orange HgI2 (P42/nmc): theory against experiment

### Volume
| source | value | notes |
|---|---|---|
| r2SCAN+rVV10 | 40.25 Å³/atom | calculated |
| lab | 39.67 Å³/atom | 200 K, diffraction |